Calculated properties

Ni8In2Se in P4/mmm, #123
functional: DFT-r2SCAN
E_f: -0.07 eV/atom

Gd3Ni in Pnma, #62
functional: DFT-r2SCAN
E_f: -0.16 eV/atom

ordered YNi2Sb0.5As1.5 in P-4m2, #115
functional: DFT-r2SCAN
E_f: -0.75 eV/atom

K2NaLiI4 in Imma
functional: r2SCAN+rVV10
E_f: -1.53 eV/atom

ScVRh4Ga2 in P4/mmm, #123
functional: DFT-r2SCAN
E_f: -0.81 eV/atom

Ba2TbAg5S6 in C2/m, #12
functional: DFT-r2SCAN
E_f: -1.25 eV/atom

CsCl-type ScSb
functional: DFT-r2SCAN
E_f: -0.67 eV/atom
lab value: ScSb (Fm-3m): formation enthalpy -224 kJ/mol (298 K, direct synthesis calorimetry)

ScMg2Pd in F-43m
functional: DFT-r2SCAN
E_f: -0.40 eV/atom

Sc3Hf3TaN8 in R-3m
functional: DFT-r2SCAN
E_f: -1.92 eV/atom

Ra2YPuO6 in Fm-3m, #225
functional: DFT-r2SCAN
E_f: -3.31 eV/atom

La3Sn2O in Pnma
functional: DFT-r2SCAN
E_f: -1.62 eV/atom

SrSnP in P4/nmm, #129
functional: r2SCAN+rVV10
E_f: -0.89 eV/atom